C22H18O6 (C2): calculated and measured properties

Volume: calculated: r²SCAN+rVV10 8.96 Å³/atom | expt.: 9.53 Å³/atom (110 K, diffraction)